First-principles data

As measured, Mo (Im-3m) has a shear modulus of 119.64 GPa (polycrystal, 298 K), a Young's modulus of 343 GPa (bcc), a C11 of 465 GPa (body-centered cubic, quoted earlier experiment), a C12 of 172.92 GPa (bcc) and a C44 of 110 GPa (bcc, single crystal, 298 K). Calculations on body-centered cubic molybdenum with r2SCAN yield a density of states within about 0.4 eV of the Fermi level of 0.606 states/eV per atom, a shear modulus (Hill average) of 118.2 GPa, a Young's modulus (Hill average) of 309.7 GPa, an elastic constant C11 of 487.4 GPa, an elastic constant C12 of 165.0 GPa and an elastic constant C44 of 95.82 GPa.
Experiment gives GaFeO3 (Pc2_1n, Pna21) an ordered moment of 4.5 μB (for Fe, Fe2 site). With PBE+U, we obtain for polar corundum GaFeO3 (remark: not the ground state) a largest spin moment on one atom of 4.219 μB.
With PBE, we obtain for Ta3Ge2Si4 (C222) a formation energy of -0.38 eV/atom.
Calculations on a neutral As vacancy in LiMnAs (P4/nmm) (24-atom cell, from the pure elements) with r2SCAN (remark: not the ground state; doubtful: it includes the strain energy of another functional's geometry) yield a formation energy of 2.59 eV.
Calculations on a neutral carbon vacancy in trigonal Na2PdC2 (P-3m1, #164) (30-atom cell) with PBE yield a calculated gap between filled and empty levels of 0.281 eV.
Calculations on a zinc-for-gallium substitution (next to 1 As and 3 Sb) in trigonal Ga3PAsSb (P3m1, #156) (1 in 12) with PBE yield a density of states within about 0.4 eV of the Fermi level of 0.086 states/eV per atom.
Calculations on neutral antisite silver on the lithium sublattice (next to 4 Ag and 4 Li) in cubic Li2AgIn (F-43m, #216) (32-atom cell, from the pure elements) with revTPSS (remark: doubtful: it includes the strain energy of another functional's geometry) yield a formation energy of 0.32 eV.
With PBEsol, we obtain for As substituting for Ge in CaGaGe (P63/mmc) (1 in 12) a density of states within about 0.4 eV of the Fermi level of 0.243 states/eV per atom.
With PET-OMat-S+D3(BJ) (machine-learned potential), we obtain for a neutral phosphorus vacancy (site 3 of 5) in trigonal Ga3Al3P5As (P3m1, #156) (36-atom cell, from the pure elements) a formation energy of 3.75 eV.
Calculations on a (100)-oriented marcasite-type ruthenium diantimonide surface (Pnnm, #58) (15.0 Å film) with PBE yield a work function of 4.54 eV.
With r2SCAN, we obtain for a (10-10)-oriented trigonal Hf2TiC3 surface (P-3m1, #164) (5.6 Å film) a work function of 3.78 eV.
Calculations on Pd substituting for Ni in Heusler MnNi2Sb (Fm-3m) (1 in 16) with LAK yield a density of states within about 0.4 eV of the Fermi level of 0.455 states/eV per atom, a spin polarisation near the Fermi level of -16.97 %, a net spin moment of the cell of 35.16 μB and a largest spin moment on one atom of 3.914 μB.
Calculations on a two-dimensional (2D) nanosheet of rhombohedral SnBiSbTe4 (R3m, #160) (1 layer) with LDA (remark: doubtful) yield an ionization potential of 5.16 eV.
Calculations on a neutral nitrogen vacancy (next to 1 Nb and 5 Ti) in monoclinic Ti4NbN5 (C2/m, #12) (30-atom cell, from the pure elements) with PET-MAD-S 1.6 (machine-learned potential) yield a formation energy of 2.26 eV.
Measurements on Al0.5Ga0.5CuO2 (alloy, R-3m) find a band gap of 2.84 eV (optical absorption). With HSE06, we obtain for trigonal ordered Al0.5Ga0.5CuO2 (P-3m1, #164) a calculated widest gap near the Fermi level of 2.981 eV and a calculated gap between filled and empty levels of 2.981 eV.
With PBE, we obtain for a (11-20)-oriented trigonal ordered Mg0.5Zn0.5Se surface (P3m1, #156) (8.3 Å film) a surface energy of 0.34 J/m2.
Calculations on Si substituting for Al (site 1 of 3) in GaAl3O6 (R3) (8.33% Si) with PBE yield a lattice constant a of 4.887 Å, a lattice constant c of 13.28 Å, a mean distance from the doped site to its 6 nearest neighbours of 1.826 Å and a change in volume per atom of 0.879 %.
In experiments on InN (P63mc), the volume is 15.39 Å³/atom (diffraction). With PBE+D2, we obtain for cubic indium(III) nitride (F-43m, #216) a volume of 15.5 Å³/atom.
In the lab, LiI (cubic, Fm-3m) shows a formation enthalpy of -270.3 kJ/mol, or -1.401 eV/atom (298 K). With TPSS, we obtain for hexagonal lithium iodide (remark: doubtful: it includes the strain energy of another functional's geometry) a formation energy of -1.36 eV/atom.
Calculations on a (010)-oriented orthorhombic CoFe surface (Cmmm, #65) (6.0 Å film) with LDA (remark: doubtful: it includes the strain energy of another functional's geometry) yield a surface energy of 2.80 J/m2.
With rev-vdW-DF2, we obtain for GeSb2Te4 (R3m) a volume of 31.2 Å³/atom.
With LDA, we obtain for a sheet of SnCuO2 (P4mm) (1 layer) (remark: doubtful) a density of states within about 0.2 eV of the Fermi level of 0.237 states/eV per atom.
With LDA, we obtain for a two-dimensional (2D) nanosheet of ordered GeS0.5Se0.5 an electron affinity of 3.57 eV.
Calculations on a neutral arsenic self-interstitial in trigonal In2GaSbAs2 (P3m1, #156) (36-atom cell, from the pure elements) with PET-OMat-S (machine-learned potential) yield a formation energy of 2.03 eV.
With SevenNet-l3i5 (machine-learned potential), we obtain for a (001)-oriented orthorhombic Fe2CoPt surface (Cmcm, #63) (8.1 Å film) a surface energy of 1.92 J/m2.
Calculations on orthorhombic Fe2CoNiB2 (Fmm2, #42) with PBE yield a magnetic moment of 0.82 μB/atom.
With PBE, we obtain for orthorhombic ordered Mg0.5Zn0.5O (Pmn21, #31) (under +0.8% of biaxial strain in the (001) plane ({0001} on the underlying hexagonal axes)) a lattice constant a of 3.328 Å, a lattice constant b of 5.719 Å and a lattice constant c of 5.191 Å.
Calculations on a (110)-oriented alpha-tin surface (Fd-3m, #227) (11.8 Å film, hydrogen-capped) with LDA yield an electron affinity of 4.23 eV.
With LDA, we obtain for orthorhombic BiSbO2Br2 (Imma, #74) a hole mass (harmonic mean over directions) of 1.159 m_e.
Calculations on hexagonal Co6MoSi6 (P6/mmm, #191) with PBE yield a density of states within about 0.4 eV of the Fermi level of 0.661 states/eV per atom, a shear modulus (Hill average) of 137.5 GPa, a Young's modulus (Hill average) of 341.0 GPa, an elastic constant C11 of 386.4 GPa, an elastic constant C12 of 113.5 GPa and an elastic constant C13 of 118.9 GPa.
With HSE06@PBE, we obtain for a sheet of HfZrS2Se2 (C2/m) (1 layer) an ionization potential of 6.20 eV.
With RPBE, we obtain for a (100)-oriented orthorhombic MoPtNi surface (Imm2, #44) (6.7 Å film) (remark: doubtful: it includes the strain energy of another functional's geometry) a surface energy of 2.26 J/m2.